Simulation summary

According to rigid-ion Morse (force field), gadolinium pyrosilicate (space group C2/m) (remark: without LO-TO splitting) has a highest zone-center phonon frequency of 977 cm-1.
According to AM05+U+SOC, SrNi3 (space group R-3m) has a density of states within about 0.2 eV of the Fermi level of 0.993 states/eV per atom.
At the GFN1-xTB (tight binding) level, Sn3Ge8Pb (space group P3m1) ((11-20) plane strained biaxially by -2.25%) shows a lowest optical phonon at the zone centre (negative if imaginary) of 20.40 cm⁻¹.
At the GGA-PBEsol level, Zn4S2SeTe (space group R3m) shows a volume of 18.1 Å³/atom.
According to SevenNet-l3i5 (machine-learned potential), PdGeSe4 (space group P2/m) (remark: doubtful: it includes the strain energy of another functional's geometry) has a formation energy of -0.22 eV/atom.
At the PET-OMat-S (machine-learned potential) level, ScIn2AlN4 (space group Amm2) shows a formation energy of -0.70 eV/atom.
According to optB88-vdW, CaOCl (space group C2/m) has a volume of 19.8 Å³/atom.
At the GGA-PBEsol level, Ag3AlGa2Se6 (space group P31m) shows a shear modulus (Hill average) of 18.68 GPa, a Young's modulus (Hill average) of 51.43 GPa, a highest zone-centre vibration of the computed cell of 295.6 cm⁻¹, a Poisson's ratio (Hill average) of 0.377, a longitudinal speed of sound in a polycrystal of 3.873 km/s and a transverse speed of sound in a polycrystal of 1.722 km/s.
According to HSE06, KSeO2Cl (space group P21/m) has an elastic Debye temperature of 132.1 K.
According to LDA, Ta7In (space group Fm-3m) (remark: doubtful: the average over energy may be far from the value at the Fermi level itself, and can even change the other way) has a density of states within about 0.2 eV of the Fermi level of 1.189 states/eV per atom.
At the HSE06 level, Cd2Fe3Si (space group R-3m) (+2.4% biaxial strain in the (0001) plane) shows a lowest optical phonon at the zone centre (negative if imaginary) of 96.57 cm⁻¹.
According to MVS, ZnSiPAs (space group Cc) has a hole mass (harmonic mean over directions) of 0.277 m_e.
According to r2SCAN+rVV10, Ga3BiSeTe5 (space group Cm) (remark: doubtful: the gap is so narrow that the bands may be inverted) has a hole mass (harmonic mean over directions) of 0.660 m_e.
At the rVV10 level, AlBiSe (space group P21/m) (uniaxial [010] strain of -1.2%) shows a lowest optical phonon at the zone centre (negative if imaginary) of 44.44 cm⁻¹.
At the r²SCAN level, Ta3TiMo2 (space group P4/mmm) shows a formation energy of -0.11 eV/atom.
At the mBEEF level, Mn2FeIn (space group F-43m) (remark: not the ground state) shows a volume of 15.8 Å³/atom.
According to PET-OMat-S (machine-learned potential), YPd5Te (space group P4/mmm) has a bulk modulus of 114 GPa.
According to GGA-PBEsol, Al6PAs5 (space group P-4m2) has a hole mass (harmonic mean over directions) of 0.251 m_e, a shear modulus (Hill average) of 40.52 GPa, a Young's modulus (Hill average) of 102.9 GPa, an elastic constant C11 of 136.7 GPa and an elastic constant C12 of 30.99 GPa.
At the GGA-PBEsol level, Cu2CdSnSe3Te (space group Cm) shows a bulk modulus of 59 GPa.
At the GGA-PBEsol level, LiAl2S3I (space group Cm) shows a volume of 23.2 Å³/atom.
At the LDA level, SrMgIn2Zn2 (space group P-3m1) (on the lattice of SrMgAg2Zn2) shows a density of states within about 0.2 eV of the Fermi level of 0.377 states/eV per atom.
At the HSE06 level, SrCaZnGa (space group F-43m) shows a Poisson's ratio (Hill average) of 0.231, a longitudinal speed of sound in a polycrystal of 3.906 km/s, a transverse speed of sound in a polycrystal of 2.311 km/s and an elastic Debye temperature of 252.4 K.
At the r2SCAN+D3(BJ) level, HgSbP (space group Cm) (-1.6% uniaxial strain along [010]) shows a lowest optical phonon at the zone centre (negative if imaginary) of 24.32 cm⁻¹.
According to r²SCAN, RbNa2TeH (space group P4/mmm) has a hole mass (harmonic mean over directions) of 0.709 m_e.
According to SCAN+rVV10, zinc-blende CdTe (space group F-43m) has a volume of 34.5 Å³/atom. In experiments on it, the volume is 34.01 Å³/atom (diffraction).
At the r²SCAN level, zirconium molybdate (space group C2/c) (uniaxial [100] strain of +1%) (remark: without LO-TO splitting) shows a highest zone-center phonon frequency of 1023 cm-1.
At the SCAN level, bromellite (beryllium oxide) ((11-20) plane strained biaxially by +0.75%) shows a volume of 6.9 Å³/atom. Experimentally, unstrained BeO (P63mc) has a volume of 6.90 Å³/atom (diffraction).
At the AM05 level, YSc4InN6 (space group Pmmm) (remark: doubtful: it includes the strain energy of another functional's geometry) shows a formation energy of -1.51 eV/atom.
At the LDA level, rocksalt gallium phosphide (remark: without LO-TO splitting) shows a highest zone-center phonon frequency of 176 cm-1. Measurements on GaP (F-43m) find a highest zone-centre phonon of 366 cm⁻¹ (300 K, infrared reflectivity).
According to HSEsol, Nb2Cu (space group P4/nmm) has a volume of 15.7 Å³/atom.
According to rev-vdW-DF2, silica (space group P21/c) ((001) plane strained biaxially by -2.4%) has a calculated band gap of 5.55 eV. As measured, unstrained SiO2 (hexagonal, P3121) has a band gap of 8.9 eV (direct).
According to PET-OMAD-S (machine-learned potential), Ga3Al2P3Sb2 (space group R3m) has a volume of 23.4 Å³/atom.